Simulation summary

At the HSE06@PBE level, anticotunnite lithium sulfide shows a theoretical VBM–CBM gap of 4.89 eV.
At the HSE06 hybrid DFT level, Ti2Cu2WRu3 [P4mm, no. 99] (at the lattice parameters of Ta2Ti2WRu3) shows a theoretical VBM–CBM gap of 0.00 eV.
At the r2SCAN meta-GGA level, Cu2AuSn [R3m, no. 160] (pressurized to 2.5 GPa) shows a theoretical VBM–CBM gap of 0.00 eV.
According to optB86b-vdW, Rh2NiCu2Al5 [Cm, no. 8] has a theoretical VBM–CBM gap of 0.00 eV.
At the rev-vdW-DF2 level, Pd3TiTeSe7 [Cm, no. 8] shows a theoretical VBM–CBM gap of 0.00 eV.
At the HSE06 hybrid DFT level, ScAg3As2O8 [C2/m] (+1.6% biaxial strain in the (100) plane) shows a theoretical VBM–CBM gap of 2.69 eV.
According to r²SCAN+rVV10, Ni2AsI [R3m, no. 160] (pressurized to 1.5 GPa) has a theoretical VBM–CBM gap of 0.00 eV.
At the HSE06 hybrid DFT level, Pd2Ag [I4/mmm, no. 139] shows a theoretical VBM–CBM gap of 0.00 eV.
According to MS2, In2SnF6 [Fm-3m, no. 225] has a theoretical VBM–CBM gap of 3.18 eV.
According to r2SCAN meta-GGA, Tl2MnF6 [P-3m1] has a theoretical VBM–CBM gap of 2.79 eV.
At the r2SCAN meta-GGA level, Sr2ScBiSn2O9 [Cmmm, no. 65] shows a theoretical VBM–CBM gap of 2.63 eV.
At the AM05 level, α-copper gallium oxide (uniaxial [11-20] strain of -0.75%) shows a theoretical VBM–CBM gap of 0.93 eV. Experimentally, unstrained CuGaO2 (R-3m) has a band gap of 2.55 eV (powder, optical absorption).